First-principles data

## NbFeCaSrO6 (space group F-43m)
LAK results
remark: not the ground state
largest atomic spin magnetic moment: 4.177 Bohr magnetons

## Al2GaInO6 (space group R3), +1.2% biaxial strain in the (0001) plane
DFT-PBE results
hole effective mass m_h* harmonically averaged over directions: 2.395 mₑ
strain energy: 3.631 meV per atom
mean in-plane stress σ_∥ (positive = tensile): 5.118 GPa

## SbBiO4 (space group Cmcm)
DFT (LDA) results
remark: doubtful
enthalpy of formation: -1.68 eV atom⁻¹

## ZnNi4Zr (space group F-43m), -0.8% biaxial strain in the (110) plane
vdW-DF-cx results
density of states N(E) averaged over approximately E_F ± 0.2 eV: 0.611 states/eV per atom
strain energy: 1.716 meV per atom
mean in-plane stress σ_∥ (positive = tensile): -2.769 GPa

## Te (space group C2/m), at 1 GPa
rev-vdW-DF2 results
remark: doubtful: it relaxed to a cell whose proportions differ from the given one's by over 8%
volume per atom: 32.8 A^3/atom
experiment: Te (P3121) at ambient pressure: volume 33.99 Å³/atom (diffraction)

## cubic perovskite CaHfO3 (space group Pm-3m)
DFT (r2SCAN) results
effective mass of electrons: 0.51 mₑ

## InB3N2As2 (space group Imm2)
r2SCAN+D3(BJ) results
volume per atom: 15.7 A^3/atom

## Co6FeMn (space group P4/mmm)
SevenNet-0 (machine-learned potential) results
volume per atom: 10.9 A^3/atom

## Na4Au2SbAs (space group Amm2), +0.75% biaxial strain in the (100) plane
HSE06@PBE results
calculated minimum direct band gap: 0.752 eV

## Cu2Sb2S5 (space group P-3m1)
PBE+D3(BJ) results
D_calc: 5.226 g/cc
average nearest-neighbour interatomic distance: 2.546 Å
unit-cell edge length a: 3.681 Å
cell length c: 14.38 Å
average distance from the S site to its first coordination shell: 2.532 Å

## PbYPSe (space group P4/mmm)
DFT (LDA) results
density of states N(E) averaged over approximately E_F ± 0.2 eV: 0.044 states/eV per atom

## ReMo3S8, ultrathin sheet
DFT (r2SCAN) results
density of states N(E) averaged over approximately E_F ± 0.2 eV: 0.282 states/eV per atom

## 1T-TaS2 (space group P-3m1), -0.5% uniaxial strain along [1-100]
DFT (LDA) results
volume per atom: 17.7 A^3/atom
experiment: unstrained TaS2 (Fmm2): volume 35.06 Å³/atom (diffraction)

## La2TiFeO6 (space group R-3), -1% biaxial strain in the (0001) plane
DFT-PBEsol results
density of states N(E) averaged over approximately E_F ± 0.2 eV: 0.348 states/eV per atom
spin polarization near E_F: -100 %
largest atomic spin magnetic moment: 3.544 Bohr magnetons
strain energy: 2.301 meV per atom
mean in-plane stress σ_∥ (positive = tensile): -2.883 GPa

## zinc-blende SiGe (space group F-43m), +1.5% biaxial strain in the (001) plane, other dimensions held
DFT-PBEsol results
calculated band gap: 0.36 eV
experiment: Si0.5Ge0.5 (alloy, amorphous): optical gap 1.45 eV (film, hydrogenated a-Si,Ge:H, about 50 at.% Ge, glow discharge, Tauc plot)

## Zr3Si2 (space group P4/mbm)
DFT-PBE results
density of states N(E) averaged over approximately E_F ± 0.2 eV: 0.769 states/eV per atom

## GaAuMn2 (space group P4/mmm)
DFT (LDA) results
remark: doubtful: it includes the strain energy of another functional's geometry
enthalpy of formation: 0.20 eV atom⁻¹

## wurtzite ZnS
DFT (LDA) results
volume per atom: 19.0 A^3/atom
experiment: volume 19.81 Å³/atom (diffraction)

## ordered Hf0.5Ti0.5Si (space group P21/m), -2.4% uniaxial strain along [100]
DFT-PBE results
volume per atom: 15.9 A^3/atom

## CuIn5Se8 (space group P-42m), +2% biaxial strain in the (001) plane
DFT-PBEsol results
strain component in the direction normal to (001): -2.193 %

## ordered GeS0.25Se0.75 (space group Pm), -0.75% uniaxial strain along [010]
rev-vdW-DF2 results
first-shell Ge bond distance (max.): 2.607 Å
avg. transverse strain ε_T: 0.320 %

## PtLa (space group Cmcm)
DFT-PBEsol results
enthalpy of formation: -1.11 eV atom⁻¹
experiment: formation enthalpy -199 kJ/mol (298 K, high temperature calorimetry)

## SnInLi2 (space group Fm-3m), at 2 GPa
PET-OMAD-S (machine-learned potential) results
softest optical mode frequency at q = 0 (negative if unstable): 91.37 cm-1

## MoP (space group I41md)
PET-MAD-S 1.6 (machine-learned potential) results
volume per atom: 14.5 A^3/atom
experiment: MoP (P-6m2): volume 14.35 Å³/atom (diffraction)